DFT results

With SOGGA, we obtain for Tl2ZrCl4Br2 (C2/m) (remark: doubtful: it includes the strain energy of another functional's geometry) a formation energy of -1.41 eV/atom.
Calculations on ordered Cd0.5Mg0.5S0.75Se0.25 (Pmm2) (under 1 GPa) with LDA yield a theoretical smallest direct gap of 1.626 eV.
With PBEsol+DMFT, we obtain for Al2Ni3In (R-3m) a largest lasting moment of a d shell in the paramagnet of 0.069 μB, a largest instantaneous moment of a d shell of 0.991 μB and a mass enhancement of the quasiparticles of 1.365.
With r²SCAN, we obtain for Sr6ZrO8 (Fm-3m) (remark: without LO-TO splitting) a highest zone-center phonon of 570 cm-1.
With rVV10, we obtain for Au9InSb2 (P-3m1) a volume of 20.5 Å³/atom.
Calculations on Ti6Sn2O (P-3m1) with GGA-PBEsol (remark: doubtful) yield a resistivity from phonons at 300 K (in the basal plane) of 215.9 μΩ cm, a resistivity from phonons at 300 K (along c) of 81.33 μΩ cm, an electron-phonon coupling constant λ of 0.777 and an electrons' mean free path at 300 K of 1.397 nm.
With HISS, we obtain for ordered Al0.5In0.5Pt (Pmm2) (remark: without LO-TO splitting) a highest zone-center phonon of 312 cm-1.
Calculations on AgInGa4S4Se4 (P-42m) (+1.5% shear deformation between [110] and [001]) with WC yield a theoretical band gap of 0.30 eV.
Calculations on Sr2Sb2O2S3 (C2/m) ((001) plane strained biaxially by -2.4%) with DD-RSH-CAM yield a theoretical smallest direct gap of 1.979 eV. In experiments on unstrained Sr2Sb2O2S3 (P21/c), the band gap is 2.44 eV (powder, diffuse reflectance).
With GGA-PBEsol, we obtain for Ti2MoPd (P4/mmm) a bulk modulus of 179 GPa.
With r2SCAN+D4, we obtain for Bi2Sb4O8Se (P-1) a volume of 18.6 Å³/atom.
Calculations on ordered Mg0.25Cd0.25Zn0.5S (I-42m) with r2SCAN+D3(BJ)-ATM yield a formation energy of -1.14 eV/atom.